Computed values

According to DFT (PBE), PbSi5C6 (P3m1) has an a of 3.195 Å, a lattice constant c of 15.88 Å, a volumetric mass density of 4.964 g/cm³, a mean NN distance of 1.912 Å, a minimum first-shell coordination distance d_min of Pb of 2.139 Å and a distance from Pb to its farthest first-shell neighbor of 2.315 Å.
At the DFT (r2SCAN) level, KSrCO3F (P-6m2) (ε = +4.5% along [0001], all other strain components zero) shows a conduction-band effective mass of 0.62 m_e.
At the PBE+D3(BJ) level, ordered W0.25Mo0.75S2 (Imm2) (biaxial ε∥ = +2%, (010) plane) shows an average volume per atom of 18 Å³ per atom.
According to PET-OMat-S (machine-learned potential), HfNb5 (P2/m) (remark: without LO-TO splitting) has a highest optical phonon frequency at Γ of 173 cm⁻¹.
According to PBE+D3(BJ), NaCuB2Te4 (I422) (remark: doubtful) has a D(E) averaged from about 0.2 eV below to about 0.2 eV above EF of 0.124 states/eV per atom.
At the PBE+D3 level, InGa5As3Sb3 (Cm) (under +6.75% shear between [100] and [010]) shows a total energy per atom referenced to zero strain of 10.28 meV atom⁻¹ and a shearing stress (τ) of 1.759 GPa.
At the DFT (r2SCAN) level, RuSi (ruthenium monosilicide) (F-43m) shows an E_f of 0.3 eV atom⁻¹. When RuSi (phase not stated) is measured, the formation enthalpy is -84.098 kJ/mol.
At the DFT (PBE) level, orthorhombic manganese monophosphide (+1.5% uniaxial deformation along [010]) shows an a of 5.174 Å, a lattice parameter b of 3.202 Å, a lattice constant c of 5.818 Å, a volumetric mass density of 5.921 g/cm³, a mean NN distance of 2.261 Å and a minimum first-shell coordination distance d_min of P of 2.261 Å. In the lab, MnP (oP8, Pnma) shows a = 5.91 Å (on the paper's own axes). In the lab, unstrained MnP (Pnma) shows a density of 5.776 g/cm³ (X-ray).
According to DFT (r2SCAN), CdMg2ZnS3Se (Cm) (biaxial ε∥ = -1.2%, (001) plane) has a calculated smallest direct gap of 2.632 eV.
At the DFT (PBE) level, ordered Mg0.5Zn0.5O (R-3m) (biaxial ε∥ = +1%, (0001) plane) shows a harmonic mean of the directional hole effective masses of 1.201 m_e, a total energy per atom referenced to zero strain of 1.896 meV atom⁻¹ and a mean in-plane stress (negative in compression) of 3.260 GPa.
According to rev-vdW-DF2, ordered InCl0.5I0.5 (Amm2) has an E_f of -0.8 eV atom⁻¹.
According to DFT (PBEsol), Zr3VN4 (Pm-3m) has a magnetic moment per atom of 0.0 μB per atom.
According to DFT (r2SCAN), a freestanding sheet of ordered WS0.5Se1.5 (uniaxial strain εyy = +3%, y in-plane and ⊥ shortest lattice vector) (remark: doubtful) has a conduction band minimum below the vacuum level of 3.8 eV.
According to PBE+D3(BJ), CuIn2 (P-3m1) (under 1 GPa) has a calculated bandgap of 0.0 eV.
At the PET-MAD-S 1.6 (machine-learned potential) level, ordered In0.5Sc0.5N (Pna2_1) shows an average volume per atom of 15 Å³ per atom.
According to DFT (PBEsol), YAlN2 (P-4m2) has a harmonic mean of the directional hole effective masses of 1.166 m_e.
According to DFT (PBEsol), Ir4Ni4Ge3Si5 (Pm) has a D(E) averaged from about 0.4 eV below to about 0.4 eV above EF of 0.336 states/eV per atom.
At the r2SCAN+rVV10 level, Na3SbO4 (trisodium antimonate) (P-43n) (biaxial ε∥ = +2%, (111) plane) shows an average volume per atom of 15 Å³ per atom. Experiment gives unstrained Na3SbO4 (P2/c) a volume of 12.21 Å³/atom (diffraction).
According to DFT-LDA, Ag2CoGeO4 (P-3m1) has a D(E) averaged from about 0.2 eV below to about 0.2 eV above EF of 0.307 states/eV per atom.
At the DFT (PBEsol) level, RbLaS2 (R-3m) (+0.8% uniaxial strain along [0001]) shows a harmonic mean of the directional hole effective masses of 0.753 m_e, a total energy per atom referenced to zero strain of 0.268 meV atom⁻¹ and a uniaxial stress (tension positive) of 0.402 GPa.
At the SevenNet-0+D3(BJ) (machine-learned potential) level, Be2ZnCd3O6 (P1) shows an arithmetic mean of the Voigt and Reuss shear moduli of 35.34 GPa, an E_Hill of 96.65 GPa, a Poisson's ratio νH in the Hill approximation of 0.367, a polycrystalline longitudinal elastic wave velocity vl of 5.315 km/s, a polycrystalline transverse sound velocity of 2.433 km/s and a θD from elastic constants of 356.8 K.
According to GFN1-xTB (tight binding), PtNi3Si4 (Pm) (-0.75% biaxial strain in the (001) plane) (remark: doubtful: it relaxed to a cell whose proportions differ from the given one's by over 8%) has an average volume per atom of 14 Å³ per atom.
At the DFT (PBEsol) level, Zr5C2N3 (C2/m) (+1.5% uniaxial deformation along [100]) shows an average volume per atom of 12 Å³ per atom.
At the DFT-LDA level, B3Sb2As (Imm2) (+1.5% biaxial strain in the (001) plane) shows an average volume per atom of 16 Å³ per atom.